First-principles data

CaAu6 (C2/c) by r2SCAN → mean Bader charge (Ca) 1.50 e, mean Bader charge (Au) -0.25 e
rhombohedral ScTiNi2Sn2 (R3m, No. 160) by r2SCAN → plasma frequency 2.60 eV, rms Fermi velocity 2.95 ×10⁵ m/s, resistivity times mean free path 22.6 ×10⁻¹⁶ Ω m², lowest plasma frequency 2.15 eV, highest plasma frequency 2.79 eV, resistivity times mean free path along best axis 19.3 ×10⁻¹⁶ Ω m²
rhombohedral LaFe (R-3m, No. 166) by r2SCAN+rVV10 → resistivity times mean free path along worst axis 39.4 ×10⁻¹⁶ Ω m²
Ca3Pd3Al (Cmcm) by r2SCAN → mean Bader basin volume (Ca) 14.9 Å³, mean Bader basin volume (Pd) 32.1 Å³, mean Bader basin volume (Al) 15.5 Å³
hexagonal Y3Ir2In3 (P-62m, No. 189), iridium-193 Mössbauer spectra by r2SCAN → isomer shift against Ir metal (Ir) 1.44 mm/s
tetragonal Ca4Au3As (I4/mmm, No. 139) by r2SCAN → mean Bader basin volume (Ca) 13.8 Å³, mean Bader basin volume (Au) 32.8 Å³, mean Bader basin volume (As) 34.4 Å³
triclinic Li2AgIrCl8 (P-1, No. 2) by r2SCAN → nearest neighbours (Ir–Cl) 2.31 Å, nearest neighbours (Ag–Cl) 2.39 Å, nearest neighbours (Li–Cl) 2.45 Å
monoclinic La3AlSn3 (C2/m, No. 12) by r2SCAN → mean Bader charge (La) 1.29 e, mean Bader charge (Al) 0.32 e, mean Bader charge (Sn) -1.40 e
SrFeTeO6 (C2) by r2SCAN+U → bulk over shear modulus 2.20, longitudinal sound speed 5.67 km/s, transverse sound speed 3.02 km/s, mean sound speed 3.37 km/s, Debye temperature 419 K, minimum lattice thermal conductivity 1.1 W/(m K)
tetragonal HfRuGa5 (P4/mmm, No. 123) by r2SCAN → bulk modulus 123 GPa
tetragonal MgMn2Pt3 (P4/mmm, No. 123) by r2SCAN → volume 15.0 Å³ per atom
monoclinic InWO4F (C2/m, No. 12) by r2SCAN shifted to the HSE06 gap → onset of direct absorption at 1 per μm 6.27 eV, computed onset above band gap 0.15 eV, onset of direct absorption at 10 per μm 6.36 eV, direct absorption at 589 nm 0.00 per μm, efficiency of an ideal solar cell 0.5 μm thick by direct absorption 0.0 %
tetragonal YAc(AsO4)2 (I-4, No. 82) by r2SCAN → electron effective mass 0.46 electron masses
cubic K3CeF8 (Pm-3m, No. 221) by r2SCAN → absorption of a small sphere in water (400 to 700 nm) 1.7 μm²/μm³, absorption of a small sphere in water (700 to 1350 nm) 0.79 μm²/μm³
triclinic Na4WO2N2 (P-1, No. 2) by r2SCAN → r2SCAN gap without the coupling 2.50 eV
Zr3Ni2Pd2Sb4 (Pm) by r2SCAN → states at the Fermi level per eV per atom of its element (Zr 4d) 0.53, states at the Fermi level per eV per atom of its element (Ni 3d) 0.31, states at the Fermi level per eV per atom of its element (Pd 4d) 0.13, states at the Fermi level per eV per atom of its element (Sb 5s) 0.012, states at the Fermi level per eV per atom of its element (Sb 5p) 0.12
YNi4Cu (P-6m2) by r2SCAN → resistivity times mean free path along worst axis 14.0 ×10⁻¹⁶ Ω m², spin polarisation of current 26 %
trigonal MnPtRhO6 (P-31c, No. 163) by r2SCAN → states at the Fermi level 0.36 per eV per atom
rhombohedral RbNaCd2Br6 (R3, No. 146) by r2SCAN+SOC → valence spin splitting 31 meV, conduction spin splitting 0.00 meV, conduction spin splitting coefficient α 0.05 eV Å
monoclinic BaZnTiF7 (P2_1/c, No. 14) by r2SCAN+U → field gradient Vzz (Ba) -6.05 ×10²¹ V/m², field gradient's asymmetry (Ba) 0.55, quadrupole coupling size (Ba) 34.5 MHz, highest NQR line (Ba) 18.1 MHz, field gradient Vzz (Zn) -3.03 ×10²¹ V/m², field gradient's asymmetry (Zn) 0.38
orthorhombic Sr4MnN4 (Pnma, No. 62) by r2SCAN → distance to the next valence band of its spin 0.00 eV
triclinic C6H13InO3 (P1, No. 1) by r2SCAN+rVV10 → volume 9.5 Å³ per atom; vs measured: volume = 10.25 Å³/atom (100 K, diffraction)
tetragonal MgIn2Te4 (I-4, No. 82) by r2SCAN+rVV10 → mean Bader charge (Mg) 1.59 e, mean Bader charge (In) 0.82 e, mean Bader charge (Te) -0.81 e
NaCePo2 (R-3m) by r2SCAN+rVV10 → electron mass (in the ab plane) 13 m_e